PBE gives NiAs-type chromium monoantimonide (P63/mmc, #194) a density of states within about 0.2 eV of the Fermi energy of 0.515 states/eV per atom, an average Fermi velocity of 4.977 10⁵ m/s, a spin polarisation in the vicinity of the Fermi level of 30.28 % and a largest single-site spin moment (m_max) of 3.160 μ_B. Measurements on it find an ordered moment of 2.7 μB (for Cr, 298 K, neutron diffraction). LDA predicts that a sheet of HfSeS (P3m1, #156) (3 layers) has a VBM depth below vacuum of 5.94 eV. PBEsol predicts that RuNiSi4 (11-20) (R-3m, #166) (5.8 Å film) has a calculated energy gap of 0.00 eV. PBEsol gives the (010) surface of InGaAs2 (Cm) (8.3 Å film) an EA of 3.96 eV. PBE gives the Cu_{Fe} defect (next to 8 Pd and 4 Pt) in Fe2Pt3Pd3 (P4mm, #99) (25% Cu) a density of states within about 0.4 eV of the Fermi energy of 1.009 states/eV per atom, a spin polarisation in the vicinity of the Fermi level of -25.71 %, a net μ_spin per cell of 12.86 μ_B and a largest single-site spin moment (m_max) of 3.266 μ_B. PBE gives LaFePtSi2 (I-4m2, #119) a formation enthalpy of -0.84 eV/atom. PBE gives the N_{i}⁰ defect in cubic trihafnium tetranitride (I-43d, #220) (28-atom cell) a net μ_spin per cell of 0.999 μ_B and a largest single-site spin moment (m_max) of 0.245 μ_B. revTPSS predicts that Se substituting for S (6-fold site) in a sheet of GeBi2S2Te2 (1 in 8) (remark: doubtful) has a VBM depth below vacuum of 5.21 eV. PBEsol predicts that Hf substituting for Ti (site 2 of 3) in Ti4Nb3Al9 (P4/mmm) (1 in 8) has a substitution energy of 0.28 eV. PBEsol predicts that the (100) surface of InAl2Sb3 (I-4m2) (4.4 Å film) has a calculated energy gap of 1.17 eV. PBE0@PBE predicts that ordered In0.4Al0.6As (Cm, #8) has a calculated largest Eg near the Fermi energy of 1.934 eV and a calculated HOMO-LUMO gap of 1.934 eV. PBE gives a sheet of Bi3SbS3Te3 (remark: doubtful) an EA of 4.87 eV. PBE gives the (11-20) surface of InAlSb2 (R3m) (4.5 Å film) an EA of 3.77 eV. revPBE gives Co2PtPdNi8 (Pm, #6) a density of states within about 0.4 eV of the Fermi energy of 1.382 states/eV per atom, a spin polarisation in the vicinity of the Fermi level of -70.08 % and a largest single-site spin moment (m_max) of 1.889 μ_B. LDA gives Na2Au2PbGe (010) (Cm, #8) (9.3 Å film) a density of states within about 0.2 eV of the Fermi energy of 0.346 states/eV per atom. optB86b-vdW predicts that CoNiSi2 (001) (P21, #4) (13.4 Å film) has a density of states within about 0.2 eV of the Fermi energy of 0.493 states/eV per atom. PBE+D3(BJ) gives a sheet of LiO4I (I41/a, #88) (1 layer) an energy of cleavage of 0.38 J m⁻². PBEsol predicts that Ti2NF2Br (Pmmm) has a density of states within about 0.4 eV of the Fermi energy of 0.388 states/eV per atom, a Voigt–Reuss–Hill shear modulus of 65.84 GPa, a modulus of elasticity (Hill average) of 166.4 GPa and a ν_VRH of 0.264. r²SCAN predicts that the P_{Ge} defect in ordered Ge0.125Si0.875 (P-42m, #111) (under -2.25% of biaxial strain in the (001) plane, 1 in 4) has a calculated largest Eg near the Fermi energy of 0.350 eV and a calculated HOMO-LUMO gap of 0.000 eV. r²SCAN predicts that Ba3Si6N2O12 (P-3, #147) has an atomic volume of 13.8 Å³ per atom. PBEsol predicts that the V_{In}⁰ defect in a sheet of GeIn2Te4 (28-atom cell) has a density of states within about 0.4 eV of the Fermi energy of 0.397 states/eV per atom. RPBE+D3 gives a (001) film of silicon(IV) oxide (SiO2) (about 9 Å thick, with Se for the outermost O) an EA of 3.93 eV. LDA predicts that the (11-20) surface of MnHgSeTe (P3m1) (8.8 Å film) (remark: not the ground state) has an EA of 4.75 eV. PET-MAD-S 1.6 (machine-learned potential) gives Sc3In2N5 (C2/m) (remark: without LO-TO splitting) an ω_max(Γ) of 615 cm⁻¹. PBE predicts that gallium monoarsenide (GaAs) has a formation enthalpy of -0.35 eV/atom. When it is measured, the formation enthalpy is -17.7 kcal/mol (298 K). PBEsol gives ordered W0.5Mo0.5Ge2 (110) (Cmme, #67) (8.1 Å film) a surface energy of 2.01 J m⁻². PBEsol gives monoclinic GaAlO3 (100) (17.5 Å film) a calculated smallest direct gap of 3.141 eV. Experiment gives GaAlO3 (alloy, R-3c) a band gap of 6.45 eV (film, XPS energy-loss onset). PBE gives the V_{Li}⁰ defect in LiAgO (P-42m, #111) (24-atom cell, from the pure elements) a ΔEf of 3.06 eV. PET-OMat-S (machine-learned potential) predicts that Ta6SnPb (Pm-3) has a formation enthalpy of 0.12 eV/atom. PBEsol gives the (010) surface of TiPtSi (Pnma) (9.5 Å film) (remark: doubtful: it includes the strain energy of another functional's geometry) a surface energy of 2.67 J m⁻². PBEsol predicts that the V_{Al}⁰ defect in ordered AlAs0.5Sb0.5 (P-4m2, #115) (32-atom cell, from the pure elements) has a ΔEf of 2.75 eV. LDA gives SrCaZnWO6 (Pc, #7) an atomic volume of 11.7 Å³ per atom.